Calculated properties

- La3Ag2Al4, thin (001)-oriented layer, about 8 Å thick (on the ordered crystal's own axes), with Mg for the outermost Al: HSE12s calculated energy band gap 0.00 eV
- LiYS2 (#141), (110)-oriented surface, 9.5 Å film: WC calculated minimum direct energy gap 1.569 eV
- Pd3Ag2S (#213), (001)-oriented surface, 3.6 Å film: r2SCAN meta-GGA surface energy σ 1.09 J/m²
- BP (#194): HSE06 hybrid DFT calculated energy band gap 1.13 eV; vs lab value: BP (F-43m): band gap = 2.0 eV (300 K)
- AgAt (#216), (110)-oriented surface, 7.0 Å film: WC ionization potential (IP) 5.30 eV
- Sr2MgIn7 (#115), Sr_i^0, 40-atom cell, from the pure elements: PET-MAD-S 1.6 (machine-learned potential) defect formation enthalpy ΔH_f 1.79 eV
- Co5CuAl6 (#65): DFT (PBEsol) K_0 178 GPa
- SrCu2Sn (#194), (10-10)-oriented surface, 7.6 Å film: rev-vdW-DF2 electron work function 3.45 eV
- PtHg, thin (110)-oriented layer, about 8 Å thick: DFT (PBEsol) lattice parameter a 3.880 Å, unit-cell parameter b 4.205 Å, average nearest-neighbor distance 2.791 Å, separation of the outermost nuclei along the surface normal 6.769 Å
- Mn3Fe6Pt2Pd (Pmm2), Ir substituting for Pt (next to 6 Fe, 6 Mn, 1 Pd and 1 Pt), 1 in 4: DFT (PBEsol) energy of substitution 0.22 eV
- β-CuI (#164), nanosheet, 3 layers: DFT-LDA effective mass of electrons 0.23 m_0
- MgCdSSe (#156), Sb_S (site 3 of 3), 1 in 9: DFT-LDA (remark: doubtful: it includes the strain energy of another functional's geometry) energy of substitution 3.71 eV